DFT results

With r²SCAN, we obtain for Pb3GeSSe3 (Cm) (remark: doubtful) a directionally averaged hole effective mass (harmonic mean) of 0.192 m₀.
With LDA, we obtain for Ga2Al4P3As3 (Pmm2) (remark: doubtful) an electron effective mass of 0.33 m₀.
With PBEsol, we obtain for ordered ScAl0.5Ga0.5 (Amm2) an atomic volume of 19 Å³/atom.
Calculations on Ge5SSe3Te (R3m) with PET-OMAD-S (machine-learned potential) yield an atomic volume of 22 Å³/atom.
Calculations on Zr4Si2CN (P-3m1) (using the Ti4Si2CN cell parameters) with LDA yield an electronic DOS in a window of about ±0.2 eV centered on the Fermi energy of 0.304 states/eV per atom.
Calculations on Sn3PbTe4 (Pm-3m) with PBEsol yield an atomic volume of 32 Å³/atom.
With PBEsol, we obtain for Si4GeSn3 (Amm2) a lowest zone-centre optic mode frequency (negative when imaginary) of 49.30 1/cm.
Calculations on Al2CO (R-3m) with HSE06 (remark: without LO-TO splitting) yield a highest optical phonon frequency at Γ of 792 1/cm.
Calculations on Zn2SnSiAs4 (I-42m) (pressure: 1 GPa) with HISS yield an atomic volume of 23 Å³/atom.
With TASK, we obtain for RbCsCd2As2 (P-3m1) a directionally averaged hole effective mass (harmonic mean) of 0.112 m₀.
Calculations on LiAt (F-43m) with PBEsol yield an atomic volume of 35 Å³/atom.
With PBEsol, we obtain for MgYFe4 (F-43m) a heat of formation of 0.0 eV atom⁻¹.
With PET-OMat-S (machine-learned potential), we obtain for Zr2VAlN2 (Imm2) a heat of formation of -0.8 eV atom⁻¹.
With PBEsol, we obtain for CdAs2 (I4122) (pressure: 1.5 GPa) (remark: without LO-TO splitting) a highest optical phonon frequency at Γ of 258 1/cm.
With LDA, we obtain for Cu2HgSnS2Te2 (Fmm2) an electronic DOS in a window of about ±0.2 eV centered on the Fermi energy of 0.114 states/eV per atom.
With PBEsol+DMFT, we obtain for D019 Ti3In a maximum dynamically screened moment of a d shell in the paramagnetic state of 0.235 μB, a largest instantaneous d-shell magnetic moment of 1.692 μB and a ratio of the quasiparticle effective mass to the band mass of 1.302.
Calculations on Lu8Si5C (I-4) with HSE12 yield an electronic DOS in a window of about ±0.4 eV centered on the Fermi energy of 0.214 states/eV per atom.
Calculations on VPt3 (Pm-3m) (-3% uniaxial strain along [001]) with r2SCAN+rVV10 yield an atomic volume of 15 Å³/atom. When unstrained VPt3 (Pm-3m) is measured, the volume is 14.49 Å³/atom (diffraction).
Calculations on ordered Mg0.75Cd0.25O (Pmmm) (+1.5% [100] uniaxial strain, lateral dimensions fixed) with DD-RSH-CAM yield a calculated lowest direct bandgap of 5.904 eV.
Calculations on Lu4Ti2MgZnN2 (I4/mmm) (on the lattice of Sc4Ti2MgZnN2) with MACE-MPA-0 (machine-learned potential) yield a lowest zone-centre optic mode frequency (negative when imaginary) of -46.03 1/cm.
Calculations on wurtzite BAs (+1% (10-10) biaxial strain) with PET-OMat-S (machine-learned potential) yield a lattice thermal conductivity (κxx + κyy + κzz)/3 at 300 K of 801.8 W m⁻¹ K⁻¹, a κL perpendicular to c at 300 K of 871.1 W m⁻¹ K⁻¹, a lattice thermal conductivity parallel to c (300 K) of 663.0 W m⁻¹ K⁻¹ and an average κL at 300 K (isotopically pure) of 900.4 W m⁻¹ K⁻¹. When BAs (zincblende, F-43m) is measured, the thermal conductivity is 1000 W/(m K) (single crystal, grown by CVT with NH4I). When unstrained BAs (F-43m) is measured, the thermal conductivity is 1500 W/(m K) (295 K, nanosecond TDTR). When unstrained BAs (zincblende, F-43m) is measured, the thermal conductivity is 1300 W/(m K) (single crystal, 298 K).
With PBEsol, we obtain for Cu2NiSiO4 (P2/m) (+1.6% uniaxial strain along [001], other dimensions held) a magnetic moment per atom of 0.2 μ_B/atom.
Calculations on SbAsBi6 (R3m) with r²SCAN yield an atomic volume of 35 Å³/atom.
Calculations on Y2CdCu (P4/mmm) with N12 yield an atomic volume of 23 Å³/atom.